crystal	space group	system	experimental value	theory	remark	result
Nb3TaN4	Pmm2	Ta_Nb⁰ defect (site 1 of 3), 32-atom supercell, referenced to the pure elements	-	RPBE	doubtful: it includes the strain energy of another functional's geometry	defect formation enthalpy ΔHf 0.01 eV
TiO2-II	Pbcn	neutral O vacancy, 24-atom cell	TiO2 (Pbcn): band gap 3.18 eV (powder, nanostructure, valence-loss EELS and UV-VIS diffuse reflectance)	HSE06	-	computed maximum bandgap in the neighbourhood of the Fermi energy 3.239 eV; computed electronic gap between occupied and empty levels 0.757 eV
PdPtSi2	Pmn2_1	(100) surface, 5.3-Å-thick slab	-	PBE	-	E_vac − EF 4.74 eV
InScN2	P4/mmm	(110) surface, 9.1-Å-thick slab	-	HSE06	-	conduction band minimum below the vacuum level 3.29 eV
CdCl2	R-3m	-	band gap 6.4 eV (single crystal, near-normal-incidence reflectance)	HSE06+D3(BJ)	-	computed minimum vertical band gap 5.064 eV
GeSi2N4	Pm	v_Si⁰ defect (site 1 of 4), supercell size: 28 atoms	-	PBEsol	-	mean radial displacement of the defect's first coordination shell (positive outward) 0.054 Å; maximum host-atom displacement 0.166 Å
ZnHg4Se5	R3m	(11-20) surface, 4.3-Å-thick slab	-	PBEsol	-	surface energy per unit area 0.17 J/m2
Cd6Hg2MgZnSe10	P1	-	-	HSE06@PBE	-	computed electronic band gap 1.20 eV
Zn2CdMgO4	Cm	(010) surface, 6.8-Å-thick slab	-	PBE	-	nearest-neighbor distance averaged over all atoms 1.959 Å; film thickness (nucleus to nucleus) 5.484 Å; shortest interatomic distance 1.883 Å
aluminum monoxycarbide (Al2CO)	Ima2	(010) surface, 7.8-Å-thick slab	-	PBEsol+D3(BJ)	-	computed minimum vertical band gap 0.482 eV
Zn3Mg3Se5O	R3	v_Zn⁰ defect (site 2 of 3), 24-atom supercell, referenced to the pure elements	-	PBEsol	-	defect formation enthalpy ΔHf 3.20 eV
3R-niobium disulfide	-	isolated sheet, number of layers: 1	-	PBEsol	-	E_vac − EF 6.22 eV
PbTiO3	Amm2	-	PbTiO3 (P4mm): volume 12.63 Å³/atom (diffraction)	SevenNet-0 (machine-learned potential)	-	atomic volume 13.0 Å3/atom
Al3GaSbAs3	Pm	-	-	WC	doubtful: the gap is so narrow that the bands may be inverted	me* 0.07 m0
alpha-tungsten trioxide	P4/nmm	Cu_i⁰ defect, supercell size: 32 atoms	-	r2SCAN	-	maximum host-atom displacement 0.067 Å
KCsBr2	R-3m	(11-20) surface, 7.5-Å-thick slab	-	PBE	-	ionization energy 5.23 eV